Calculated properties

HSE06 predicts that V_Hg⁰ in HgZn3S4 (P-4m2) (+1.2% biaxial epitaxial strain on (001) (ordered-phase indexing), 32-atom simulation cell) has a calculated width of the largest electronic gap close to EF of 1.927 eV and a calculated gap between the highest occupied and lowest unoccupied levels of 0.000 eV.
PW91 gives 3R-AgInO2(10-10) (5.8 Å slab) a calculated electronic band gap of 0.00 eV. Experimentally, bulk AgInO2 (3-layer polytype, R-3m) has a band gap of 2.1 eV (powder, diffuse reflectance).
PBEsol predicts that Ag_i⁰ in anti-CdI2-type Ag2F (Ag-rich case, periodic cell with 27 atoms) has a defect formation enthalpy ΔHf of 2.86 eV.
LDA (VWN) gives Sr5CdO6 (Pmmm) a calculated width of the largest electronic gap close to EF of 2.151 eV and a calculated gap between the highest occupied and lowest unoccupied levels of 2.151 eV.
PBE predicts that ScNbCo2Sb2(11-20) (R3m) (6.3 Å slab) has a surface energy σ of 1.78 J m-2.
RPBE gives Li7Sn2 (Cmmm) a mean density of states in a window of roughly ±0.4 eV centred on EF of 0.167 states/eV per atom.
PBE gives LiFeP (P4/nmm) a mean density of states in a window of roughly ±0.4 eV centred on EF of 0.499 states/eV per atom.
LDA gives B2 RuSi(1 1 0) (12.3 Å slab) a nearest-neighbor distance averaged over all atoms of 2.453 Å, a vertical distance between the film's topmost and bottommost nuclei of 10.31 Å and a minimum distance between any two atoms of 2.398 Å.
PBEsol predicts that Li4Ga4Al2SnGe (Cm) has a ρ of 4.151 g/cm³, a nearest-neighbor distance averaged over all atoms of 2.637 Å, a length of lattice vector a of 15.62 Å, a b lattice parameter of 4.296 Å, a lattice constant c of 7.466 Å and an interaxial angle β in the conventional cell of 118.2 °.
PBE gives rutile-type SiO2(1 1 0) (14.8 Å slab) (remark: doubtful: it includes the strain energy of another functional's geometry) a surface energy σ of 1.09 J m-2. In the lab, SiO2 (phase not stated) shows a mean surface energy of 0.287 J/m² (surface free energy in vacuo).
r2SCAN gives TiGeSi(1 0 0) (C2/c) (8.5 Å slab) a mean density of states in a window of roughly ±0.2 eV centred on EF of 0.413 states/eV per atom.
HSE06 predicts that BaSrTi2O6 (R3m) has a calculated electronic band gap of 3.54 eV. In the lab, Ba0.5Sr0.5TiO3 (alloy, Pm-3m) shows an optical gap of 3.05 eV (film, spin-coated at 5500 rpm on Si, annealed at 850 C, Tauc plot from reflectance).
LDA predicts that rock-salt ZrC(1 1 0) (Fm-3m) (10.0 Å slab) has a mean density of states in a window of roughly ±0.2 eV centred on EF of 0.339 states/eV per atom.
HSE06 gives P substituting for N (site 2 of 6) in InGaN2 (P3m1) (1 in 18) a calculated width of the largest electronic gap close to EF of 0.418 eV and a calculated gap between the highest occupied and lowest unoccupied levels of 0.418 eV. In experiments on In0.5Ga0.5N (alloy, wurtzite, P63mc), the band gap is 1.75 eV (film, 295 K, optical absorption).
r2SCAN gives Lu2Si2O7(1 1 0) (C2/m) (10.6 Å slab) an electron affinity χ of 2.23 eV.
PBE predicts that the (10-10) surface of FeBC (P63mc) (9.4 Å film) (remark: doubtful: the cells may differ in a second way, such as a distortion that only some of them made, so their differences needn't come from the stated change) has a net spin moment of 0.87 μ_B/atom.